BEEF-vdW run on BaSI (space group C2/m) finished: volume = 38.7 Å³/atom
PBEsol run on Al3InGa2As2P4 (space group C2) finished: volume = 21.9 Å³/atom
PBE0 run on Ba₂NiN₂ (space group #69) finished: volume = 21.5 Å³/atom
r2SCAN run on LuCuO₂ (space group #166) finished: volume = 14.5 Å³/atom
MS1 run on Ga2Al2N3As (space group Cmm2) finished: volume = 13.5 Å³/atom
r²SCAN50 run on LiScRhSb (space group F-43m) finished: volume = 15.9 Å³/atom
PBEsol run on CsKGe₂F₆ (space group #6) finished: volume = 20.2 Å³/atom
r²SCAN+D4 run on cubic lanthanum dihydride, (110) plane strained biaxially by +1% finished: volume = 15.1 Å³/atom [experiment: unstrained LaH2 (Fm-3m): volume 15.09 Å³/atom (diffraction)]
r2SCAN run on Zn2AlBiO6 (space group R3) finished: volume = 10.7 Å³/atom
LDA run on InGaTe3 (space group Cmc21) finished: volume = 30.4 Å³/atom
PBEsol run on lanthanum oxytelluride (La₂O₂Te) (space group #139), uniaxial [110] strain of +1.5% finished: volume = 21.7 Å³/atom [experiment: unstrained La2O2Te (I4/mmm): volume 22.13 Å³/atom (diffraction)]
AM05 run on La₂AgIn₃ (space group #156) finished: volume = 26.8 Å³/atom